Calculated properties

HSE06 predicts that orthorhombic SrLa2Se2S2 [Fdd2] has a V/N of 25.7 Å^3/atom.
r2SCAN gives AgNiCoO4 [P2/c] a V/N of 11.8 Å^3/atom.
r²SCAN+rVV10 predicts that trigonal KNaPd3PtSe6 [P3m1] has a V/N of 23.8 Å^3/atom.
HSE06 gives hexagonal MgAl2P2S [P63mc] a V/N of 21.2 Å^3/atom.
r²SCAN+rVV10 predicts that Tl3NbSe4 [I-43m] has a V/N of 30.3 Å^3/atom.
r2SCAN gives orthorhombic Mg4BeSi10O25 [Cmme] a V/N of 14.1 Å^3/atom.
r2SCAN gives cubic Sc4Si3 [I-43d] a V/N of 19.6 Å^3/atom.
PBEsol gives orthorhombic Fr2GeO3 [Cmce] a V/N of 22.8 Å^3/atom.
r2SCAN predicts that tetragonal Pd3Zn4 [I4/mmm] has a V/N of 13.9 Å^3/atom.
r2SCAN gives cubic ScRu2Al [Fm-3m] a V/N of 14.7 Å^3/atom.
r2SCAN predicts that tetragonal NiPt4S5 [P42/mmc] has a V/N of 18.1 Å^3/atom.
r²SCAN+rVV10 gives monoclinic Rb3Ag2GaSeS3 [P21/c] a V/N of 30.2 Å^3/atom.
HSE06 predicts that TlCuThTe3 [Pnma] has a V/N of 30.3 Å^3/atom.
PBEsol predicts that YZr6NbN8 [Fm-3m] has a V/N of 11.8 Å^3/atom.
r2SCAN gives trigonal Mn2Ru6N [P-3m1] a V/N of 12.4 Å^3/atom.
r²SCAN+rVV10 predicts that orthorhombic PdAu2SiSe4 [Ibam] has a V/N of 24.0 Å^3/atom.
r2SCAN predicts that tetragonal Mg2SnAs2Se [I-4m2] has a V/N of 27.1 Å^3/atom.
r2SCAN predicts that tetragonal CoNi [I41/amd] has a V/N of 10.6 Å^3/atom.
HSE06 gives tetragonal ordered Mg0.5Hg0.5S [P-4m2] a V/N of 24.2 Å^3/atom.
HSEsol predicts that Mn2GaAlSi2 [P4mm] has a V/N of 11.6 Å^3/atom.
r²SCAN+rVV10 gives monoclinic vanadium pentoxide [C2/m] a V/N of 12.3 Å^3/atom. Experiment gives V2O5 (C2/m) a volume of 12.42 Å³/atom (diffraction).
r2SCAN gives tetragonal TiAl4 [I4/m] (nonmagnetic calculation) a V/N of 15.9 Å^3/atom.
r2SCAN gives tetragonal CsZnBi2 [I4/mmm] a V/N of 37.7 Å^3/atom.
r2SCAN predicts that tetragonal Sc4N3 [I4/mmm] has a V/N of 13.1 Å^3/atom.